Calculated properties

| compound | space group | system | method | remark | volume per atom [A^3/atom] | observed |
|---|---|---|---|---|---|---|
| trigonal HfTiS4 | #164 | superlattice period 2 + 2 | rev-vdW-DF2 | - | 20.4 | - |
| tetragonal Ba2Mg4Au2ZnCd | #99 | superlattice period 2 + 2 | HSE | - | 26.9 | - |
| orthorhombic Mg3ZnSeSTe2 | #25 | superlattice period 1 + 1 | HSE | - | 27.9 | - |
| Ag2ScAlO4 | P2/c | 2 + 2 superlattice | MACE-MPA-0 (machine-learned potential) | - | 12.8 | - |
| tetragonal Ti2Co4CuRh | #123 | superlattice period 1 + 1 | r²SCAN | doubtful | 12.2 | - |
| cubic Laves phase TiCo2 | - | - | GGA-PBEsol | - | 11.7 | volume 12.55 Å³/atom (diffraction) |
| trigonal Ga2SbAs | #156 | superlattice period 1 + 1 | SevenNet-l3i5 (machine-learned potential) | - | 26.7 | - |
| rhombohedral Pd6AlIn | #166 | superlattice period 2 + 2 | GGA-PBEsol | - | 15.0 | - |